Calculated properties

| Crystal | Symmetry | System | lab value | Method | Remark | Result |
|---|---|---|---|---|---|---|
| Hg1 Pt1 Te40 Zn38 | No. 6 | - | - | r2SCAN+rVV10 | the magnetic order is undecided | maximum on-site magnetic moment 0.47 μ_B; energy gain of the FM state over the most stable alternative spin configuration -2 meV per magnetic atom |
| K5Bi6Te12 | R-3m | - | - | r2SCAN+rVV10 | - | calculated energy gap 0.00 eV |
| Bi1 O7 Sn2 Y1 | No. 74 | - | - | r2SCANh | - | calculated smallest direct gap 4.19 eV; calculated fundamental gap including spin–orbit effects 3.66 eV; ρ 7.47 g/cm3; signed distance to the hull of all other phases (positive above) 12 meV per atom |
| Au8 Co7 Mn1 O16 | No. 12 | - | - | r2SCAN+U | - | heat of formation -0.91 eV per atom |
| Al4 Cu1 Ti5 | No. 83 | nonmagnetic calculation | - | r²SCAN | - | volume per atom 15.6 Å³/atom |
| Ca1 O4 Si1 Sr1 | No. 14 | - | - | HSE | - | calculated smallest direct gap 6.51 eV |
| TeO3 | Pnma | - | TeO3 (R-3c): volume 11.35 Å³/atom (diffraction) | r²SCAN | - | volume per atom 11.7 Å³/atom |
| Pt8 Ti1 V3 | No. 38 | - | - | r²SCAN | - | bulk elastic modulus 235 GPa |
| NaTa6Nb4S4 | P4/mmm | - | - | r²SCAN | - | area-weighted mean surface energy from the Wulff construction 0.70 J/m2; Wulff area fraction of the main facet family 68 %; Wulff shape flatness 4.48; elongation of the Wulff shape 1; equilibrium morphology sphericity 0.65; 5 nm particle formation energy -0.498 eV per atom |
| Na1 O12 Pb3 Sn1 V3 | No. 147 | - | - | HSE | - | volume per atom 16.6 Å³/atom |
| Ag1 Ra6 S5 | No. 164 | (0001)-oriented surface | - | r2SCAN+rVV10 | - | γ$_{surf}$ 0.55 J/m2 |
| S3 Sn4 Te1 | No. 146 | (11-20)-oriented surface | - | r2SCAN+rVV10 | - | γ$_{surf}$ 0.33 J/m2 |